Computed values

## NaSrTa2O6 (Cmmm, #65), under biaxial strain of +2% in the (001) plane
PET-OMAD-S (machine-learned potential) results
remark: doubtful
strain energy: 10.45 meV per atom
average in-plane stress (tensile positive): 7.248 GPa

## SrTiO3 (R3m)
PBE+rVV10L results
total-energy difference E − E_P4mm: -0.23 meV per atom

## SnZnTe2, two-dimensional crystal
GLLB-SC results
reciprocal of the direction-averaged inverse hole effective mass: 0.203 m_0

## ScAl2BN4 (Pm, #6)
GGA-PBE results
mean Sc-site bond distance (CN = 4): 2.042 Å

## CaSbBr (Fdd2, #43)
PET-MAD-S 1.6 (machine-learned potential) results
remark: without LO-TO splitting
highest phonon wavenumber at q = 0 (without LO–TO splitting): 219 cm^-1

## HfSnO4 (P-4m2)
vdW-DF-cx results
volume: 11 Å3/atom

## hexagonal MoP, at 2.5 GPa
GGA-PBEsol results
volume: 14 Å3/atom
experiment: MoP (P-6m2) at ambient pressure: volume 14.35 Å³/atom (diffraction)

## AlNbO4 (P21/c), at 6 GPa
MACE-MPA-0 (machine-learned potential) results
volume: 9 Å3/atom

## Ag2FeGeTe4 (I-42m, #121)
GGA-PBEsol results
remark: not the ground state
calculated bandgap: 0.0 eV

## Ga3AlAs4 (Amm2, #38), at 1.5 GPa
HSE06@PBE results
calculated bandgap: 1.6 eV
experiment: Ga0.75Al0.25As (alloy, F-43m): band gap 1.81 eV (film, 300 K, direct, reflectivity)

## ScGaN2 (P-3m1, #164)
RPBE results
calculated bandgap: 0.6 eV

## InGaAl2O6 (R32, #155), R32 ordered phase, 0% dissimilar pairs
SevenNet-0 (machine-learned potential) results
energy difference ΔE with respect to the R3 ordered configuration: 0.862 meV per atom

## NbTe2 (P6_3/mmc, #194)
r²SCAN+rVV10 results
mean density of states in a window of roughly ±0.2 eV centred on E_F: 0.880 states/eV per atom

## delafossite AgInO2 (R-3m, #166)
LDA results
calculated bandgap: 0.4 eV
experiment: band gap 1.92 eV (α, delafossite)

## In2GaSb2As (Imm2, #44)
GGA-PBEsol results
B_0: 49 GPa

## W (I4/mmm)
GGA-PBE results
mean density of states in a window of roughly ±0.4 eV centred on E_F: 0.732 states/eV per atom
ω_max(Γ) of the simulation cell: 219.7 cm^-1

## BaSrRu2O6 (Imm2, #44), at 5 GPa
r²SCAN results
net spin moment: 0.4 μB per atom

## AgAlSeTe (Cc, #9)
GGA-PBE results
calculated minimum direct band gap: 1.012 eV

## Ni4AgCuSn2 (P4/mmm, #123)
GGA-PBE results
volume: 14 Å3/atom

## TaWS4 (P-6m2), -1.5% biaxial strain in the (0001) plane
r²SCAN+D3(BJ) results
mean density of states in a window of roughly ±0.2 eV centred on E_F: 0.378 states/eV per atom
strain energy: 7.984 meV per atom
average in-plane stress (tensile positive): -4.650 GPa

## As2FeAlS6 (R3m, #160)
GGA-PBEsol results
volume: 21 Å3/atom

## AuAlSe2 (Pmn2_1, #31), +1.2% [100] uniaxial strain
LDA results
electron band mass: 0.27 m_0

## chalcopyrite CuGaSe2
r²SCAN results
lattice constant a: 5.611 Å
lattice parameter c: 11.10 Å
volumetric mass density: 5.534 g/cm³
average nearest-neighbor distance: 2.415 Å
experiment: a = 5.612 Å (chalcopyrite), density 5.45 g/cm³ (chalcopyrite)

## GeCSi10 (Cm, #8)
r²SCANh results
calculated bandgap: 0.6 eV